Calculated properties

[DFT (PBEsol)] B8 magnesium telluride: volume = 25.8 A^3/atom; vs expt.: MgTe (P63mc): volume = 32.42 Å³/atom (diffraction)
[hybrid DFT (HSE06)] orthorhombic Zn12Co2IrRu (Fmm2): volume = 13.3 A^3/atom
[DFT (r2SCAN)] tetragonal Au3V (P4/nmm): volume = 16.6 A^3/atom
[DFT (PBEsol)] monoclinic CrP2 (chromium diphosphide) (C2/m): volume = 12.2 A^3/atom
[DFT (r2SCAN)] monoclinic Cu4Ag (C2/m): volume = 12.6 A^3/atom
[HISS] monoclinic Pb2SrSe3 (C2/m): volume = 29.8 A^3/atom
[PET-OMat-S (machine-learned potential)] tetragonal W4VSi3 (I4/mcm): volume = 14.2 A^3/atom
[DFT (r2SCAN)] KOsF6 (R-3m): volume = 15.0 A^3/atom; vs expt.: KOsF6 (R-3): volume = 15.14 Å³/atom (diffraction)
[DFT (PBEsol)] FrPbBi (Imm2): volume = 41.0 A^3/atom
[r²SCAN+rVV10] Ni2ZnPb4 (C2/m): volume = 21.5 A^3/atom
[DFT (PBEsol)] PdAu2Sn4 (C2/m): volume = 22.6 A^3/atom
[DFT (r2SCAN)] rhombohedral Al4CuNi2 (R-3m): volume = 13.3 A^3/atom
[DFT (PBEsol)] cotunnite-type zirconium dioxide (Pnma): volume = 10.0 A^3/atom; vs expt.: ZrO2 (P21/c): volume = 11.88 Å³/atom (diffraction)
[DFT (PBEsol)] monoclinic CrMo2Nb3C2N4 (Cm): volume = 10.1 A^3/atom
[DFT (PBEsol)] Mg4SeTe3 (R3m): volume = 31.5 A^3/atom
[SOGGA] orthorhombic SnCdKRb (Amm2): volume = 38.0 A^3/atom
[r²SCAN-L] WMoSiGe3 (Amm2): volume = 14.9 A^3/atom
[DFT (PBEsol)] orthorhombic NiFeNb3 (Fmmm): volume = 15.2 A^3/atom
[MACE-MPA-0 (machine-learned potential)] monoclinic HgZn2O3 (C2/m): volume = 12.7 A^3/atom
[SevenNet-l3i5 (machine-learned potential)] rhombohedral AlCrGa2O6 (R3): volume = 9.8 A^3/atom
[MACE-MPA-0 (machine-learned potential)] UO3 (P212121): volume = 13.9 A^3/atom; vs expt.: UO3 (Pm-3m): volume = 17.82 Å³/atom (diffraction)
[PET-OMat-S (machine-learned potential)] triclinic CdZn3Mg4S8 (P1): volume = 22.4 A^3/atom
[GFN1-xTB (tight binding)] monoclinic GaAl5P2As4 (C2): volume = 17.0 A^3/atom
[DFT (r2SCAN)] orthorhombic Zr3Hf3Sc2N8 (Fmmm): volume = 11.7 A^3/atom
[hybrid DFT (HSE06)] triclinic Ge4Se5O3 (P1): volume = 23.9 A^3/atom
[r²SCAN+D3(BJ)-ATM] Mg2ScSn3 (Cmmm): volume = 22.6 A^3/atom
[r²SCAN+D3(BJ)] ZrTiTe4 (C2/m): volume = 28.9 A^3/atom
[DFT (PBEsol)] tetragonal RhIr4Mo5 (P4/mmm): volume = 14.5 A^3/atom
[HISS] triclinic Cd4Zn2S5Se (P1): volume = 23.6 A^3/atom
[DFT (r2SCAN)] Cs10AgAuO4Te2 (I4/mmm): volume = 39.4 A^3/atom
[CHGNet 0.3.0 (machine-learned potential)] cubic PtLa (Fm-3m): volume = 27.6 A^3/atom
[SevenNet-0 (machine-learned potential)] monoclinic AgLaSrSe3 (P21/m): volume = 27.2 A^3/atom